Simulation summary

[PET-MAD-S 1.6 (machine-learned potential)] W2VNb3 (P3m1): transverse speed of sound in a polycrystal = 1.947 km/s, elastic Debye temperature = 256.0 K
[r²SCAN+rVV10] MnCo2Ge (Fm-3m), -3% biaxial strain in the (001) plane: density of states within about 0.2 eV of the Fermi level = 0.304 states/eV per atom, mean Fermi velocity = 5.451 10⁵ m/s, spin polarisation near the Fermi level = 85.05 %, largest spin moment on one atom = 3.182 μB, energy relative to the unstrained cell = 19.87 meV/atom, mean in-plane stress, positive in tension = -9.235 GPa [experiment: unstrained MnCo2Ge (Fm-3m): ordered moment = 3.25 μB (for Mn, XMCD)]
[MACE-MPA-0 (machine-learned potential)] CoMnLa2Si6 (Amm2), (001) biaxial strain, ε∥ = -2.25%, ε⊥ = 0 (remark: without LO-TO splitting): highest zone-center phonon = 361 cm-1
[AM05] InCdSc2 (Fm-3m): formation energy = -0.42 eV/atom
[AM05] ZnPtRhMn (F-43m): density of states within about 0.2 eV of the Fermi level = 0.585 states/eV per atom, mean Fermi velocity = 2.602 10⁵ m/s, spin polarisation near the Fermi level = 62.96 %, largest spin moment on one atom = 3.520 μB
[r²SCAN] CdPd2Cu (Fm-3m): lowest optical phonon at the zone centre (negative if imaginary) = 138.0 cm⁻¹
[r²SCAN+D3(BJ)] TiHf2Se4S2 (C2/m): calculated band gap = 0.34 eV
[r²SCAN+SOC] wolframite-type ScNbO4 (P2/c), +1% uniaxial strain along [001]: calculated band gap = 3.98 eV [experiment: ScNbO4 (P2/c): optical gap = 4.8 eV (from a fit with excitons, not a Tauc plot, at room temperature, by diffuse reflectance, on a powder)]
[WC] LiTaOsSi (F-43m): hole mass (harmonic mean over directions) = 0.505 m_e, shear modulus (Hill average) = 100.2 GPa, Young's modulus (Hill average) = 259.5 GPa, elastic constant C11 = 290.7 GPa, elastic constant C12 = 171.7 GPa
[PET-OMat-S (machine-learned potential)] zircon-type LuPO4 (I41/amd), +1.5% uniaxial strain along [001]: energy relative to the unstrained cell = 2.405 meV/atom, uniaxial stress, positive in tension = 4.313 GPa
[GGA-PBEsol] ordered YSc0.5In0.5N2 (Cmmm), (001) in-plane biaxial strain of -1.2%: calculated band gap = 0.72 eV
[r²SCAN+D3(BJ)] Sn2HfS4Se2 (Cm), (001) in-plane biaxial strain of +2.4% (remark: without LO-TO splitting): highest zone-center phonon = 314 cm-1
[GGA-PBEsol] LaHf2Hg3In6 (C2/m) (remark: without LO-TO splitting): highest zone-center phonon = 186 cm-1
[r²SCAN] AgAuCaLa (F-43m): resistivity at 300 K = 26.2 μΩ cm
[GGA-PBEsol] TaGaBa2O6 (Fm-3m): formation energy = -2.84 eV/atom
[HSE] Mg4HgZnTe6 (P3m1), on the lattice of Cd4HgZnTe6 (remark: without LO-TO splitting): highest zone-center phonon = 270 cm-1
[r²SCAN+rVV10] Cu3VSSe3 (R3m): formation energy = -0.60 eV/atom
[r²SCAN+SOC] In2Te (Cmcm): volume = 30.7 Å³/atom
[r²SCAN] Al5InP4As2 (P3m1): volume = 22.1 Å³/atom
[r²SCAN] BeTe (P42/mnm), under uniaxial strain of +1% in the [110] direction (remark: without LO-TO splitting): highest zone-center phonon = 502 cm-1 [experiment: BeTe (F-43m): highest zone-centre phonon = 461 cm⁻¹ (film, Raman scattering)]
[r²SCAN+rVV10] MnSrCs2Br6 (P-3m1) (remark: doubtful): hole mass (harmonic mean over directions) = 1.929 m_e
[r²SCAN] Na2AuBr (Fm-3m): hole mass (harmonic mean over directions) = 0.385 m_e, shear modulus (Hill average) = 8.65 GPa, Young's modulus (Hill average) = 23.19 GPa, elastic constant C11 = 58.27 GPa, elastic constant C12 = 7.16 GPa
[EAM (force field)] Al5Ag3 (P2/m) (remark: doubtful: it relaxed to a cell whose proportions differ from the given one's by over 8%): volume = 16.7 Å³/atom
[GW (G0W0@r²SCAN)] Al6PAs5 (P-4m2), at 1 GPa: calculated band gap = 2.16 eV